Simulation summary

Q: What does r2SCAN give for LaMgSi (P4/nmm)?
A: The max. atomic moment is 0.29 Bohr magnetons, the saturation magnetisation μ_0M_s is 0.13 T, the absolute spin polarisation at the Fermi level is 2 % and the energy of the lowest non-ferromagnetic order relative to the ferromagnetic state is 17.7 meV per magnetic atom.

Task: estimate the r2SCAN result for UHfN2 (R-3m).
Answer: max. atomic moment 1.63 Bohr magnetons, saturation magnetisation μ_0M_s 0.47 T, absolute spin polarisation at the Fermi level 8 % and energy of the lowest non-ferromagnetic order relative to the ferromagnetic state 4 meV per magnetic atom

Task: estimate the r2SCAN result for Tb$_2$Al$_3$C$_3$H$_2$ (#160) (remark: 4f moments left out).
Answer: max. atomic moment 0.04 Bohr magnetons, saturation magnetisation μ_0M_s 0.04 T and absolute spin polarisation at the Fermi level 52 %

Q: What does r2SCAN give for Ga$_5$Ni$_4$Co (#166)?
A: The max. atomic moment is 1.15 Bohr magnetons, the saturation magnetisation μ_0M_s is 0.12 T, the absolute spin polarisation at the Fermi level is 2 % and the energy of the lowest non-ferromagnetic order relative to the ferromagnetic state is 7 meV per magnetic atom.

Task: estimate the r2SCAN result for matlockite-type EuOCl (remark: the magnetic order is undecided).
Answer: max. atomic moment 6.00 Bohr magnetons, saturation magnetisation μ_0M_s 1.31 T, absolute spin polarisation at the Fermi level 100 % and energy of the lowest non-ferromagnetic order relative to the ferromagnetic state 1 meV per magnetic atom

As measured, CeTe (Fm-3m) has an ordered moment of 0.3 μB (for Ce).
Q: What does PBE give for CeTe (#225)?
A: The max. atomic moment is 1.01 Bohr magnetons, the saturation magnetisation μ_0M_s is 0.00 T, the absolute spin polarisation at the Fermi level is 0.0 % and the energy of the lowest non-ferromagnetic order relative to the ferromagnetic state is -17 meV per magnetic atom.

Q: What does r2SCAN give for Pt$_6$CuS$_{14}$ (#2) (remark: the magnetic order is undecided)?
A: The max. atomic moment is 0.25 Bohr magnetons, the saturation magnetisation μ_0M_s is 0.03 T and the energy of the lowest non-ferromagnetic order relative to the ferromagnetic state is 0.0 meV per magnetic atom.

Q: What does r2SCAN give for LaCaSi$_2$ (#59) (remark: the magnetic order is undecided)?
A: The max. atomic moment is 0.17 Bohr magnetons, the saturation magnetisation μ_0M_s is 0.06 T, the absolute spin polarisation at the Fermi level is 21 % and the energy of the lowest non-ferromagnetic order relative to the ferromagnetic state is 2 meV per magnetic atom.

In experiments on NiCrP (Pnma), the net moment is 0.272 μB/atom (with 9.7% by weight of a second NiCrP phase, at 4.2 K, from an Arrott plot of magnetisation, on a polycrystal).
Task: estimate the r2SCAN result for NiCrP (#62).
Answer: max. atomic moment 2.83 Bohr magnetons, saturation magnetisation μ_0M_s 0.99 T, absolute spin polarisation at the Fermi level 75 % and energy of the lowest non-ferromagnetic order relative to the ferromagnetic state 69 meV per magnetic atom

Task: estimate the r2SCAN result for SrN2 (I4/mmm).
Answer: max. atomic moment 0.27 Bohr magnetons, saturation magnetisation μ_0M_s 0.00 T, absolute spin polarisation at the Fermi level 0.0 % and energy of the lowest non-ferromagnetic order relative to the ferromagnetic state -65 meV per magnetic atom

Q: What does r2SCAN give for Al$_3$ThLa (#63) (remark: the magnetic order is undecided)?
A: The max. atomic moment is 0.13 Bohr magnetons, the saturation magnetisation μ_0M_s is 0.03 T, the absolute spin polarisation at the Fermi level is 0.0 % and the energy of the lowest non-ferromagnetic order relative to the ferromagnetic state is 2 meV per magnetic atom.

Task: estimate the r2SCAN result for FeSb (#63).
Answer: max. atomic moment 2.51 Bohr magnetons, saturation magnetisation μ_0M_s 0.00 T, absolute spin polarisation at the Fermi level 0.0 % and energy of the lowest non-ferromagnetic order relative to the ferromagnetic state -64 meV per magnetic atom

Q: What does r2SCAN give for PaAu2In (Fm-3m)?
A: The max. atomic moment is 0.67 Bohr magnetons, the saturation magnetisation μ_0M_s is 0.00 T, the absolute spin polarisation at the Fermi level is 0.0 % and the energy of the lowest non-ferromagnetic order relative to the ferromagnetic state is -15 meV per magnetic atom.

Q: What does r2SCAN give for AlRu$_2$Gd$_2$ (#64)?
A: The max. atomic moment is 7.10 Bohr magnetons, the saturation magnetisation μ_0M_s is 1.62 T, the absolute spin polarisation at the Fermi level is 33 % and the energy of the lowest non-ferromagnetic order relative to the ferromagnetic state is 18 meV per magnetic atom.

Q: What does r2SCAN give for LuHfCo2 (Fm-3m)?
A: The max. atomic moment is 1.25 Bohr magnetons, the saturation magnetisation μ_0M_s is 0.22 T, the absolute spin polarisation at the Fermi level is 51 % and the energy of the lowest non-ferromagnetic order relative to the ferromagnetic state is 68.7 meV per magnetic atom.

Q: What does r2SCAN give for Co2NiCu (R-3m) (remark: the magnetic order is undecided)?
A: The max. atomic moment is 1.97 Bohr magnetons, the saturation magnetisation μ_0M_s is 0.00 T, the absolute spin polarisation at the Fermi level is 0.0 % and the energy of the lowest non-ferromagnetic order relative to the ferromagnetic state is 0.0 meV per magnetic atom.

Task: estimate the r2SCAN result for CrAsP (#12).
Answer: max. atomic moment 1.23 Bohr magnetons, saturation magnetisation μ_0M_s 0.00 T, absolute spin polarisation at the Fermi level 0.0 % and energy of the lowest non-ferromagnetic order relative to the ferromagnetic state -43 meV per magnetic atom

Q: What does r2SCAN give for Co2 Gd1 Ge2 (I4/mmm)?
A: The max. atomic moment is 7.13 Bohr magnetons, the saturation magnetisation μ_0M_s is 0.00 T, the absolute spin polarisation at the Fermi level is 0.0 % and the energy of the lowest non-ferromagnetic order relative to the ferromagnetic state is -26 meV per magnetic atom.

Task: estimate the r2SCAN result for La2Al4H (P-4m2).
Answer: max. atomic moment 0.07 Bohr magnetons, saturation magnetisation μ_0M_s 0.06 T and absolute spin polarisation at the Fermi level 34 %

Task: estimate the r2SCAN result for Ru$_4$Ta$_5$Y (#123) (remark: the magnetic order is undecided).
Answer: max. atomic moment 0.27 Bohr magnetons, saturation magnetisation μ_0M_s 0.07 T, absolute spin polarisation at the Fermi level 3 % and energy of the lowest non-ferromagnetic order relative to the ferromagnetic state 0.0 meV per magnetic atom

Q: What does r2SCAN give for Al$_8$Cr$_4$Y (#139)?
A: The max. atomic moment is 2.89 Bohr magnetons, the saturation magnetisation μ_0M_s is 0.00 T, the absolute spin polarisation at the Fermi level is 0.0 % and the energy of the lowest non-ferromagnetic order relative to the ferromagnetic state is -408 meV per magnetic atom.

Task: estimate the r2SCAN result for TiV2Ru5Ge2 (P4/mbm).
Answer: max. atomic moment 1.73 Bohr magnetons, saturation magnetisation μ_0M_s 0.19 T, absolute spin polarisation at the Fermi level 41 % and energy of the lowest non-ferromagnetic order relative to the ferromagnetic state 7 meV per magnetic atom

Experimentally, AlMnAu2 (Fm-3m) has a saturation magnetisation of 0.406 T (low temperature, T to 0 K).
Task: estimate the r2SCAN result for Heusler AlMnAu$_2$.
Answer: max. atomic moment 4.10 Bohr magnetons, saturation magnetisation μ_0M_s 0.75 T, absolute spin polarisation at the Fermi level 31 % and energy of the lowest non-ferromagnetic order relative to the ferromagnetic state 5 meV per magnetic atom

Q: What does r2SCAN give for ThMoB4 (Cmmm) (remark: the magnetic order is undecided)?
A: The max. atomic moment is 0.21 Bohr magnetons, the saturation magnetisation μ_0M_s is 0.06 T, the absolute spin polarisation at the Fermi level is 16 % and the energy of the lowest non-ferromagnetic order relative to the ferromagnetic state is 0.0 meV per magnetic atom.

Task: estimate the r2SCAN result for B2 Er1 Fe2 (I4/mmm) (remark: 4f moments left out).
Answer: max. atomic moment 1.84 Bohr magnetons, saturation magnetisation μ_0M_s 0.67 T, absolute spin polarisation at the Fermi level 28 % and energy of the lowest non-ferromagnetic order relative to the ferromagnetic state 9 meV per magnetic atom

Q: What does r2SCAN give for Ni$_5$V (#12) (remark: the magnetic order is undecided)?
A: The max. atomic moment is 0.56 Bohr magnetons, the saturation magnetisation μ_0M_s is 0.32 T, the absolute spin polarisation at the Fermi level is 10 % and the energy of the lowest non-ferromagnetic order relative to the ferromagnetic state is 0.0 meV per magnetic atom.

In the lab, TiCo2Ge (Fm-3m) shows a net moment of 0.497 μB/atom (roughly, at 2 K, by SQUID magnetometry, on a polycrystal).
Task: estimate the r2SCAN result for Heusler TiCo$_2$Ge.
Answer: max. atomic moment 1.20 Bohr magnetons, saturation magnetisation μ_0M_s 0.48 T, absolute spin polarisation at the Fermi level 100 % and energy of the lowest non-ferromagnetic order relative to the ferromagnetic state 141 meV per magnetic atom

Task: estimate the r2SCAN result for CdNi$_6$Sb (#123) (remark: the magnetic order is undecided).
Answer: max. atomic moment 0.60 Bohr magnetons, saturation magnetisation μ_0M_s 0.00 T, absolute spin polarisation at the Fermi level 0.0 % and energy of the lowest non-ferromagnetic order relative to the ferromagnetic state -3.7 meV per magnetic atom

Q: What does r2SCAN+U give for NbFeO$_4$ (#12)?
A: The max. atomic moment is 3.93 Bohr magnetons, the saturation magnetisation μ_0M_s is 0.00 T and the energy of the lowest non-ferromagnetic order relative to the ferromagnetic state is -86 meV per magnetic atom.

Q: What does r2SCAN give for Cu$_2$NbP$_2$ (#164)?
A: The max. atomic moment is 0.40 Bohr magnetons, the saturation magnetisation μ_0M_s is 0.00 T, the absolute spin polarisation at the Fermi level is 0.0 % and the energy of the lowest non-ferromagnetic order relative to the ferromagnetic state is -9 meV per magnetic atom.

Task: estimate the r2SCAN result for Sn$_3$Ni$_4$Sc$_3$ (#156).
Answer: max. atomic moment 0.55 Bohr magnetons, saturation magnetisation μ_0M_s 0.00 T, absolute spin polarisation at the Fermi level 0.0 % and energy of the lowest non-ferromagnetic order relative to the ferromagnetic state -1 meV per magnetic atom

Task: estimate the r2SCAN+U result for CoV2O7 (R-3).
Answer: max. atomic moment 0.98 Bohr magnetons, saturation magnetisation μ_0M_s 0.00 T and energy of the lowest non-ferromagnetic order relative to the ferromagnetic state -1 meV per magnetic atom